Experimentally, CuAlO2 (R-3m) has a volume of 10.04 Å³/atom (diffraction). delafossite copper aluminum dioxide (R-3m, rhombohedral) was studied in DFT-LDA, where its volume per atom equals 10 Å3/atom.
MnP-type nickel monosilicide (Pnma, orthorhombic) (biaxial ε∥ = +1%, (100) plane) was studied in MS-PBEl (remark: doubtful), where its DOS within ~0.2 eV of EF equals 0.232 states/eV per atom.
tetragonal TaVSi (P4/nmm, tetragonal) (at the lattice parameters of HfTaSi) was studied in TM (remark: doubtful: the cell isn't fully relaxed), where its calculated electronic band gap equals 0.0 eV.
Within HSE06 hybrid DFT, SrCu2Se2 (I4/mmm) is found to have a mass density of 6.054 g cm⁻³, a ⟨dNN⟩ of 2.672 angstrom, a unit cell dimension a of 3.940 angstrom, a c-axis lattice parameter of 13.17 angstrom and an average distance from the Se site to its 4 nearest neighbors of 2.522 angstrom.
Within HISS, orthorhombic MoW2Ta3 (Cmmm, orthorhombic) is found to have a volume per atom of 17 Å3/atom.
tetragonal In2Rh3Ti (P4/mmm, tetragonal) was studied in DFT (PBEsol), where its ρ(300 K) equals 24 μΩ·cm.
Within HISS+SOC, cubic Zn3PbS4 (P-43m, cubic) is found to have an effective mass of electrons of 0.52 m₀.
Within AM05, cubic trivanadium silicide is found to have a DOS within ~0.2 eV of EF of 1.554 states/eV per atom.
Within MACE-MPA-0 (machine-learned potential), tetragonal Pd3W (I4/mmm, tetragonal) (at p = 5 GPa) is found to have a volume per atom of 15 Å3/atom.
orthorhombic Hf2PbBaO6 (Imm2, orthorhombic) was studied in BEEF-vdW, where its calculated electronic band gap equals 3.6 eV.
Within TM, rhombohedral IrRbS2 (R3m, rhombohedral) is found to have a volume per atom of 21 Å3/atom.
Within EAM (force field), orthorhombic Au5Pd (Cmmm, orthorhombic) is found to have a volume per atom of 17 Å3/atom.
Within GW (G0W0 from HSE06), monoclinic Sc2Te2Se (Cc, monoclinic) ([010], [001] shear strain component = +1.5%) is found to have a calculated Eg (direct) of 1.749 eV.
Within DFT (PBEsol), trigonal ZrAs2O6F2 (P-3m1, trigonal) is found to have an effective mass of electrons of 0.63 m₀.
cubic In2Ni (Fm-3m, cubic) was studied in BLYP (remark: without LO-TO splitting), where its ω_max(Γ) equals 136 cm-1.
Within r2SCAN meta-GGA, monoclinic Sn2ZnMgAs4 (Pc, monoclinic) is found to have a volume per atom of 26 Å3/atom.